Formula & Symmetry & Case & measured & Functional & Remark & Calculated lowest direct bandgap [eV] \\
\hline
half-Heusler LaPdBi & - & - & - & B3LYP & - & 0.86 \\
monoclinic GaTe & C2/m & on the r2SCAN+rVV10 structure & band gap = 1.7 eV (monoclinic) & DD-r²SCANH with spin-orbit coupling & - & 1.82 \\
alamosite (PbSiO$_3$) & - & - & - & r²SCAN+rVV10, corrected for spin-orbit coupling & - & 3.23 \\
K2O2 & Cmce & - & - & r²SCANh & - & 3.89 \\
Ba$_4$Ru$_3$O$_{10}$ & Cmce & - & - & r²SCAN0 & - & 2.88 \\
α-BeSO$_4$ & - & - & - & B3LYP & - & 9.24 \\
rock-salt RbH & Fm$\bar{3}$m & - & optical gap = 4.91 eV (at an unstated temperature, by optical transmission) & optB86b-vdW & - & 2.89 \\
stannite Cu2ZnGeSe4 & I-42m & on the r2SCAN structure & Cu2ZnGeSe4 (I-4): band gap = 1.38 eV (powder, diffuse reflectance) & PBEsol-1/2 & - & 0.58 \\
Cd$_4$P$_2$I$_3$ & Pbca & - & - & LDA & - & 1.57 \\
kamiokite (Fe$_2$Mo$_3$O$_8$) & - & - & band gap = 1.08 eV (300 K, ellipsometry) & B3LYP & - & 2.33 \\
NbBr5 & P-1 & on the r2SCAN+rVV10 structure & - & QSGW & - & 3.65 \\
cubic KTaO$_3$ & - & - & smallest direct gap = 4.15 eV (295 K, spectroscopic ellipsometry) & revPBE+D3 & - & 2.84 \\
Cs$_2$Hg$_3$S$_4$ & Ibam & - & band gap = 2.81 eV (direct) & MS2 & - & 2.30 \\
CsErZnSe$_3$ & Cmcm & structure from r2SCAN with the rVV10 vdW correction & optical gap = 2.56 eV (for the face normal to the 10.9 Å axis, at an unstated temperature, by optical absorption, on a single crystal) & DD-r²SCANH & 4f levels left out & 3.80 \\
SrMgF$_4$ & P2$_1$ & - & - & HSE06+D3 & - & 9.19 \\
1T-ZrS2 & P-3m1 & - & - & rVV10 & - & 1.41 \\